Simulation summary

- Sc2FeIr5B2 (P4/mbm): r2SCAN magnetization M 0.46 μ_B/atom
- kagome iron germanide: r2SCAN bulk modulus B_0 116 GPa [experimental value: bulk modulus = 135 GPa (hexagonal kagome parent cell, single crystal, high-pressure single-crystal XRD)]
- hollandite-type manganese dioxide: r²SCAN+U energy gain of the most stable spin configuration, collinear or otherwise, over ferromagnetic alignment 21 meV per magnetic atom
- NiZr2S4 (Cm): r²SCAN+rVV10 volume per atom 19.1 Å³/atom
- Al(OH)2F·2H2O (Pnnm): r²SCAN+rVV10 magnetization M 0.00 μ_B/atom
- Yb2Zn3Ge3 (C2/m): r2SCAN magnetization M 0.00 μ_B/atom
- In5PbBi4 (I-4): r2SCAN density 6.98 g/cm3, formation energy with respect to competing phases 46 meV/atom, cohesion energy 2.42 eV atom⁻¹, density of states at the Fermi level 0.34 per eV per atom
- Ir4PbB4 (P42/n): PBE volume per atom 13.2 Å³/atom
- Mn5F6 (P-31m): r²SCAN+U volume per atom 23.3 Å³/atom
- CdI2-type manganese(II) iodide: HSE06 magnetization M 0.00 μ_B/atom
- rock-salt cesium bromide (Fm-3m): r²SCAN+rVV10 heat of formation -2.02 eV atom⁻¹ [experimental value: CsBr (Pm-3m): formation enthalpy = -406 kJ/mol, or -2.1 eV/atom (298 K)]
- TiV2Ni4Pt3 (Cm): r2SCAN heat of formation -0.51 eV atom⁻¹